Experiment gives PbHfO3 (perovskite, Pbam) a band gap of 3.4 eV (optical measurement).
Task: estimate the HSE06 result for cubic perovskite lead hafnate.
Answer: calculated band gap 3.5 eV

Q: What does r²SCAN+rVV10 give for silver bismuth oxide (Ag3Bi4O12) [Im-3]?
A: The calculated band gap is 0.0 eV.